First-principles data

Compound; Symmetry; Theory; Result; measured
Cr2SiO4; Fddd, orthorhombic; SCAN; spin moment at the Cr site 2.84 μB; -
tetragonal CsAuBr3 perovskite; -; PBE+D3; ΔEf -0.89 eV/atom; -
cubic SrF2; -; r²SCAN+D3; "longitudinal acoustic velocity (vL) 5.35 km/s; shear sound velocity 2.88 km/s; Debye temperature (ΘD) 380 K"; longitudinal speed of sound 5.208 km/s (fluorite, 300 K, Hill average of single-crystal constants, ultrasonic pulse), transverse speed of sound 2.84 km/s (fluorite, polycrystal), Debye temperature 380 K (from elastic constants, ultrasonic elastic constants at low temperature)
filled skutterudite CaFe4Sb12; -; AM05; volume 21.8 Å^3/atom; -